Computed values

Sb6SeTe8 (C2/m, No. 12), sheet, N = 2 layers; HSE06+D3; energy of cleavage 0.26 J/m2
Ta3Nb3Pt2 (10-10) surface (R32, No. 155), 4.2 Å thick layer; PET-OMAD-S (machine-learned potential); surface energy 2.71 J/m2
Li2CuAsS4 (I-42m), O substituting for S, 1 in 20; HSE; substitution energy E_sub -1.71 eV
Cd2ZnTe3 (P1, No. 1), neutral point defect Cu_i, relative to the pure elements, supercell of 36 atoms; r2SCAN+SOC (remark: doubtful: it includes the strain energy of another functional's geometry); E_form 2.27 eV
NbRh (010) surface (P21/m, No. 11), 11.4 Å thick layer; r²SCAN; workfunction 4.50 eV
Cd3Zn2SSe4 (11-20) surface (R3m, No. 160), 4.1 Å thick layer; optPBE-vdW; conduction band minimum below the vacuum level 4.00 eV
Au3Cu2 (001) surface (C2/m, No. 12), 4.5 Å thick layer; r²SCAN (remark: doubtful: the k-mesh, or the interpolation on it, may be too coarse); workfunction 4.66 eV
cinnabar-phase cadmium(II) telluride, point defect Pb_Cd, 1 in every 12 substituted; r²SCAN; substitution energy E_sub 0.44 eV
Cd2V2O7 (C2/m); DFT-LDA; average volume per atom 13.6 Å³ per atom [experiment: Cd2V2O7 (P-1): volume = 12.79 Å³/atom (296 K, diffraction)]
AgInSe2O8 (C2/m), S substituting for O (site 2 of 3), 1 in 32; TASK; calculated max. energy gap near EF 2.578 eV; calculated gap between the highest occupied and lowest unoccupied levels 2.578 eV
Fe6CoPd5 (Immm, No. 71); GGA-PBEsol; density of states within about 0.4 eV of the Fermi energy 0.806 states/eV per atom; electron spin polarization in an energy window around EF -52.84 %; G_Hill 84.83 GPa; aggregate Young's modulus Y (VRH) 222.8 GPa; maximum site-projected spin moment 2.897 μB; Poisson's ratio (Hill) 0.313
Cs2SrSe2O8 (R-3m, No. 166); r²SCAN; calculated electronic band gap 4.71 eV
platinum(IV) selenide (PtSe2) (Pnma, No. 62); PET-OMAD-S (machine-learned potential); average volume per atom 20.0 Å³ per atom [experiment: PtSe2 (P-3m1): volume = 20.18 Å³/atom (diffraction)]
Mo3RuC2N2 (P-3m1, No. 164), point defect Mn_Mo (next to 3 C and 3 N), 1 in every 12 substituted; r2SCAN+SOC; density of states within about 0.4 eV of the Fermi energy 0.530 states/eV per atom
NbCrN (P4/nmm, No. 129), point defect Ta_Nb, 1 in every 8 substituted; r²SCAN; length of lattice vector a 3.004 Å; c 7.369 Å; average of the 5 shortest interatomic distances from the doping site 2.172 Å; volume change per atom -0.032 %
PdPbF6 (R-3m, No. 166), point defect Cr_Pd, 1 in every 4 substituted; r2SCAN50; calculated gap between the highest occupied and lowest unoccupied levels 4.876 eV; net magnetic moment of the simulation cell (spin only) 2 μB; maximum site-projected spin moment 2.050 μB